Computed values

DFT (PBEsol) gives MnCoB2 (space group Pmn21) a net moment of 0.47 μB per atom. As measured, Co0.5Mn0.5B (alloy, Pnma) has a saturation moment per atom of 0.4245 μB (VSM).
DFT (r2SCAN) gives tetragonal Re₂OsAl₂ intermetallic (space group #139) a net moment of 0.00 μB per atom.
DFT (r2SCAN) gives tetragonal YAg₂Zn₂As₃O₁₂ (space group #142) a net moment of 0.00 μB per atom.
DFT (r2SCAN) predicts that triclinic NaLaSn₂P₄Se₆S₆ (space group #1) has a net moment of 0.00 μB per atom.
DFT (r2SCAN) predicts that AgMgF5 (space group P-1) has a net moment of 0.00 μB per atom.
r2SCAN+rVV10 predicts that triclinic niobium rhenium telluride NbRe₅Te₈ (space group #1) has a net moment of 0.00 μB per atom.
HSE06+D3 predicts that MgCdS2 (space group R3m) has a net moment of 0.00 μB per atom.
r2SCAN+D4 gives orthorhombic Ti₃B₂C (space group #63) a net moment of 0.00 μB per atom.